{"compound": "CuAuAl2O4", "space_group": "P-6m2", "system": "1/1 SL", "method": "DFT-HSE06", "calculated Eg [eV]": 2.11}
{"compound": "CuBS2", "space_group": "I-42d", "method": "DFT-HSE06", "calculated Eg [eV]": 2.77, "lab value": "band gap 3.61 eV (powder, UV-Vis diffuse reflectance)"}
{"compound": "TiW3", "space_group": "P2/m", "method": "HSE03+SOC", "calculated Eg [eV]": 0.00}
{"compound": "HfMnAu4", "space_group": "C2/m", "system": "sheared by +3% between the [010] and [100] axes", "method": "PBEsol+DMFT", "calculated Eg [eV]": 0.00}
{"compound": "GaAlN2", "space_group": "P3m1", "system": "(10-10) biaxial strain, ε = -1.2%", "method": "DFT-PBEsol", "calculated Eg [eV]": 2.90}
{"compound": "ZrMnCoGe", "space_group": "F-43m", "system": "(001) biaxial strain, ε = +1.5%", "method": "B3LYP+SOC", "calculated Eg [eV]": 1.30}
{"compound": "tetragonal SiS2", "space_group": "I-42d", "method": "GW (G0W0@r2SCAN)", "calculated Eg [eV]": 4.71}
{"compound": "SrPtGa3", "space_group": "I4mm", "system": "under an applied pressure of 5 GPa", "method": "r2SCAN+rVV10", "calculated Eg [eV]": 0.00}
{"compound": "YHS2", "space_group": "Pmn2_1", "method": "DD-r2SCANH", "calculated Eg [eV]": 4.16}
{"compound": "Ge3Si", "space_group": "P3m1", "method": "DFT-PBEsol", "remark": "doubtful: the gap is so narrow that the bands may be crossed or inverted", "calculated Eg [eV]": 0.05}
{"compound": "CsAuS", "space_group": "Cmcm", "method": "PBEsol+D3(BJ)", "calculated Eg [eV]": 1.61}
{"compound": "tantala", "space_group": "Pmmn", "system": "(001) biaxial strain, ε = -2%", "method": "DFT-HSE06", "calculated Eg [eV]": 4.16, "lab value": "unstrained Ta2O5 (Amm2): band gap 4.0 eV (powder, diffuse reflectance)"}
{"compound": "Ag2C", "space_group": "Fm-3m", "method": "mBEEF", "calculated Eg [eV]": 0.00}
{"compound": "AlBNP", "space_group": "Pmc21", "system": "+2% biaxial strain in the (001) plane", "method": "HSE12s", "calculated Eg [eV]": 1.36}
{"compound": "LaFeGe3", "space_group": "I4mm", "system": "(001) biaxial strain, ε = -1.5%", "method": "r2SCAN+SOC", "calculated Eg [eV]": 0.00}
{"compound": "GaAl2B2Sb5", "space_group": "Imm2", "method": "HSE12", "calculated Eg [eV]": 0.81}
{"compound": "Sc5In", "space_group": "P-62m", "method": "DFT-HSE06", "calculated Eg [eV]": 0.00}
{"compound": "HfGaAl2", "space_group": "Fmmm", "method": "HISS", "calculated Eg [eV]": 0.00}
{"compound": "Cs2SrPbBi2", "space_group": "P-4m2", "method": "DFT-PBEsol", "calculated Eg [eV]": 0.00}
{"compound": "ferroelectric lithium tantalate", "system": "(10-10) biaxial strain, ε = -1.6%", "method": "GW (G0W0@PBEsol)", "calculated Eg [eV]": 5.58, "lab value": "unstrained LiTaO3 (R3c): band gap 4.8 eV (powder, UV-vis diffuse reflectance)"}
{"compound": "Sn2Si2CGe3", "space_group": "Pmm2", "method": "DFT-r2SCAN", "calculated Eg [eV]": 0.00}
{"compound": "CsRbK2ZnSb2", "space_group": "R3m", "method": "DFT-HSE06", "calculated Eg [eV]": 1.31}
{"compound": "Cu3Au-type Ni3Sn", "system": "+3% biaxial (001) strain at constant perpendicular cell length", "method": "HSE12", "calculated Eg [eV]": 0.00, "lab value": "unstrained Ni3Sn (P63/mmc): band gap 0 eV (a metal, no gap)"}
{"compound": "Na3VS2Se2", "space_group": "Cmm2", "method": "RS-DDH", "calculated Eg [eV]": 4.52}